Computed values

Ga2AlPAs2 (#44), -1.2% uniaxial strain along [001] / HSE06@PBE / calculated minimum vertical band gap 1.883 eV
LaYAl2O6 (#123), at 7.5 GPa / MACE-MPA-0 (machine-learned potential) / V/N 10.3 Å³/atom
Sc2GaAlO6 (#146), +3% biaxial strain in the (0001) plane, other dimensions held / PBEsol (remark: doubtful) / orientationally averaged effective hole mass (harmonic average) 1.099 m_e
CTi3O8 (#156) / PBE / orientationally averaged effective hole mass (harmonic average) 1.770 m_e
t-zirconium oxide, +1% uniaxial strain along [001] / rigid-ion Morse (force field) (remark: doubtful) / V/N 11.1 Å³/atom; vs lab value: unstrained ZrO2 (P42/nmc): volume = 11.13 Å³/atom (diffraction)
SrAl2HfO6 (#155) / rVV10 (remark: doubtful) / orientationally averaged effective hole mass (harmonic average) 1.976 m_e
Mn3Co5 (Im-3m) / MEAM (force field) / Voigt–Reuss–Hill shear modulus 32.97 GPa / Hill-averaged Young's modulus 93.29 GPa / second-order elastic constant C11 184.3 GPa / second-order elastic constant C12 181.6 GPa / second-order elastic constant C44 103.6 GPa
4H-SiC (P63mc) / PBE+D4 / V/N 10.3 Å³/atom; vs lab value: SiC (51-layer polytype, R3m): volume = 10.34 Å³/atom (diffraction)
Ga2B3P5 (Imm2), +1.2% uniaxial strain along [001] / HSE06@PBE / calculated minimum vertical band gap 1.515 eV
CsVI3 (P63/mmc), spins ferromagnetic / HSE03 / maximum atom-resolved spin moment 2.675 μ_B; vs lab value: CsVI3 (CsNiCl3 type, P63/mmc): ordered moment = 1.64 μB (for V, neutron diffraction)
NbWS2Se2 (#156) / GFN1-xTB (tight binding) / mean density of states in a window of roughly ±0.2 eV centred on E_F 0.764 states/eV per atom / Voigt–Reuss–Hill shear modulus 21.96 GPa / Hill-averaged Young's modulus 58.26 GPa / second-order elastic constant C11 138.1 GPa / second-order elastic constant C12 33.28 GPa / second-order elastic constant C13 14.99 GPa
AlTiGeN (#187), at 1.5 GPa / rev-vdW-DF2 / volumetric strain -3.348 %
titanyl fluoride (#123), at 4.5 GPa / PBE / calculated minimum vertical band gap 2.234 eV
YScInN3 (#156), -3% uniaxial strain along [0001], other dimensions held / PBEsol / mean NN distance 2.285 Å / shortest Sc–neighbor distance in the first coordination shell 2.231 Å / maximum first-shell bond length around scandium 2.296 Å
iron(III) oxychloride (#13) / rev-vdW-DF2 / maximum atom-resolved spin moment 3.553 μ_B
NiCO3 (R-3c), +1.5% shear strain between [11-20] and [1-100] / mBJ / maximum atom-resolved spin moment 1.813 μ_B; vs lab value: NiCO3 (R-3c): ordered moment = 1.9 μB (for Ni, at 4.5 K, by neutron diffraction, on a powder)
Co11Pd3 (#156) / EAM (force field) / Voigt–Reuss–Hill shear modulus 57.19 GPa / Hill-averaged Young's modulus 155.1 GPa / second-order elastic constant C11 257.9 GPa / second-order elastic constant C12 158.0 GPa / second-order elastic constant C13 122.8 GPa / second-order elastic constant C33 290.5 GPa
PtMn2 (Immm), on the lattice of PtNi2 / PBE / magnetization M 0.64 μ_B/atom
Ga2Se2Te, sheet, on the lattice of Sb2Se2Te / LDA (remark: doubtful) / mean density of states in a window of roughly ±0.2 eV centred on E_F 0.557 states/eV per atom
pyrite-type platinum diantimonide, +3% biaxial strain in the (001) plane / PET-OMat-S (machine-learned potential) / V/N 24.3 Å³/atom; vs lab value: unstrained PtSb2 (Pa-3): volume = 22.28 Å³/atom (diffraction)
Sc2TaNbO8 (#5) / r2SCAN / formation energy -3.42 eV atom⁻¹
cuprous aluminum tetrabromide (#65) / LDA / V/N 23.1 Å³/atom; vs lab value: CuAlBr4 (P-42c): volume = 29.04 Å³/atom (293 K, diffraction)
Sn2CdS3 (P-3m1) / SevenNet-l3i5 (machine-learned potential) (remark: without LO-TO splitting) / highest-frequency Γ mode without LO–TO splitting 246 cm-1
Hf3Ti2N5 (R-3m), -2% uniaxial strain along [0001] / PBE / V/N 10.8 Å³/atom